DFT results

compound  symmetry  case  functional  remark  maximum zone-center phonon frequency (no LO-TO splitting) [cm⁻¹]  measured
hcp titanium  -  +2.25% uniaxial strain along [0001]  LDA  without LO-TO splitting  195  -
L12 TaIr3  Pm-3m  -  vdW-DF-C09  without LO-TO splitting  182  -
wurtzite indium antimonide  P63mc  +3.6% uniaxial strain along [11-20], other dimensions held  PET-OMat-S (machine-learned potential)  without LO-TO splitting  156  unstrained InSb (zincblende, F-43m): highest zone-centre phonon = 179.6 cm⁻¹ (300 K, polarized micro-Raman)
Ni3Ga4  C2/m  -  PET-OMat-S (machine-learned potential)  without LO-TO splitting  272  -
GaIn2P3  Imm2  -  r²SCAN  without LO-TO splitting  365  -
half-Heusler BiNiY  -  +1.5% biaxial strain in the (001) plane  r²SCAN+rVV10  without LO-TO splitting  182  -
CuPt-ordered InP0.5As0.5  R3m  -1% biaxial strain in the (0001) plane  GGA-PBE  without LO-TO splitting  292  -
Cu3NaO2  R-3m  -  SevenNet-l3i5 (machine-learned potential)  without LO-TO splitting  545  -
ordered BeSe0.25S0.75  P-43m  -  GGA-PBEsol  without LO-TO splitting  658  -
SrAlSn  P-6m2  on the lattice of SrAlGe  GGA-PBEsol  without LO-TO splitting  418  -
ordered Al0.5In0.5N  P4/mmm  -  PET-OMAD-S (machine-learned potential)  without LO-TO splitting  655  -
Al3PAs2  P3m1  on the lattice of Ga3PAs2  MACE-MPA-0 (machine-learned potential)  without LO-TO splitting  403  -
Ti2CO2  I4/mmm  -  rVV10  without LO-TO splitting  711  -
BiSbSe4  P-6m2  -  PET-MAD-S 1.6 (machine-learned potential)  without LO-TO splitting  194  -
LaCuOSe  P4/nmm  -2% biaxial strain in the (001) plane  GGA-PBE  without LO-TO splitting  445  -
MoOs2Al  Fm-3m  -  MACE-MPA-0 (machine-learned potential)  without LO-TO splitting  258  -
ScGa2AlO6  R3  -  LDA  without LO-TO splitting  695  -
In2AlAs2Sb  Imm2  -  PET-OMat-S (machine-learned potential)  without LO-TO splitting  316  -
ordered Hf0.75Ti0.25S2  -  2D slab, +2% biaxial strain in its plane  GGA-PBEsol  without LO-TO splitting  337  -
Al3PAsSb  P3m1  -  PET-MAD-S 1.6 (machine-learned potential)  without LO-TO splitting  415  -
anatase-type zirconia  -  -2.25% uniaxial strain along [001], other dimensions held  GGA-PBEsol  without LO-TO splitting  628  unstrained ZrO2 (monoclinic, P21/c): highest zone-centre phonon = 753 cm⁻¹ (powder, Raman spectroscopy)
hexagonal indium nitride  -  -  RPBE  without LO-TO splitting  530  InN (F-43m): highest zone-centre phonon = 457 cm⁻¹ (film, Raman scattering)
AlLa3O6  Cm  -  MACE-MPA-0 (machine-learned potential)  without LO-TO splitting  658  -
hexagonal nickel selenide  -  -  GGA-PBE  without LO-TO splitting  211  -